Computed values

Formula; Symmetry; Method; Average volume per atom [A^3/atom]; measured
F1 O7 Sb5; #12; r²SCAN+rVV10; 17.0; -
Mn1 Si2 Zr1; #55; r2SCAN; 14.9; Mn1 Si2 Zr1 (Immm): volume = 14.72 Å³/atom (diffraction)
Fe1 Ge3 Mn2; #65; r2SCAN; 14.9; -
Ba2 Ga1 In1; #123; r2SCAN; 37.0; -
Rh2 Zr1; #62; r2SCAN; 16.1; -
Se3 Sn1 Sr1; #14; r²SCAN+rVV10; 28.2; -
Au1 Ca2 Zn6; #164; r2SCAN; 18.4; -
As2 Ce1 Sr1; #194; r²SCAN+rVV10; 28.4; -